{"compound": "HgZn3S2Te2", "space_group": "P3m1", "method": "GGA-PBEsol", "average volume per atom [Å3/atom]": 24.9}
{"compound": "AgAlSnTe2S2", "space_group": "C2", "method": "DFT-LDA", "average volume per atom [Å3/atom]": 27.0}
{"compound": "orthorhombic hafnium monosilicide", "space_group": "Cmcm", "method": "r2SCAN meta-GGA", "average volume per atom [Å3/atom]": 16.8, "measured": "HfSi (Pnma): volume 16.97 Å³/atom (diffraction)"}
{"compound": "tetragonal Zn2SnGeN4", "space_group": "I-4", "method": "DFT-LDA", "average volume per atom [Å3/atom]": 11.9}
{"compound": "L12 Pt3Ag", "space_group": "Pm-3m", "system": "-1.6% uniaxial strain along [001]", "method": "HSE06 hybrid DFT", "average volume per atom [Å3/atom]": 15.5, "measured": "unstrained Pt3Ag (Pm-3m): volume 14.83 Å³/atom (diffraction)"}
{"compound": "tetragonal Ti4C5", "space_group": "I4/m", "method": "MACE-MPA-0 (machine-learned potential)", "average volume per atom [Å3/atom]": 11.1}
{"compound": "orthorhombic Mg2CdZnO4", "space_group": "Pmmm", "method": "rVV10", "average volume per atom [Å3/atom]": 11.0}
{"compound": "orthorhombic Si2CGe", "space_group": "Fmm2", "method": "GGA-PBEsol", "average volume per atom [Å3/atom]": 16.3}
{"compound": "tetragonal Mg3Si2", "space_group": "P4/mbm", "method": "r2SCAN+SOC", "average volume per atom [Å3/atom]": 19.0}
{"compound": "trigonal SrAg2O2", "space_group": "P-3m1", "method": "SCAN", "average volume per atom [Å3/atom]": 15.8}
{"compound": "tetragonal ZrIr2In", "space_group": "I4/mmm", "method": "GGA-PBEsol", "average volume per atom [Å3/atom]": 16.8}
{"compound": "orthorhombic scandium monogermanide", "space_group": "Cmcm", "system": "+1.6% biaxial strain in the (001) plane", "method": "DFT-LDA", "average volume per atom [Å3/atom]": 18.4}
{"compound": "Cd3PbS4", "space_group": "Pm-3m", "method": "MACE-MPA-0 (machine-learned potential)", "average volume per atom [Å3/atom]": 22.3}
{"compound": "monoclinic CuNiGe3O8", "space_group": "Cm", "system": "-0.75% biaxial strain in the (100) plane", "method": "BEEF-vdW", "remark": "doubtful: the cell isn't fully relaxed", "average volume per atom [Å3/atom]": 10.7}
{"compound": "Hf3MoGa2", "space_group": "P2/m", "method": "GGA-PBEsol", "average volume per atom [Å3/atom]": 17.7}
{"compound": "tetragonal TaGeSb", "space_group": "P4/nmm", "method": "HSE06 hybrid DFT", "average volume per atom [Å3/atom]": 18.9}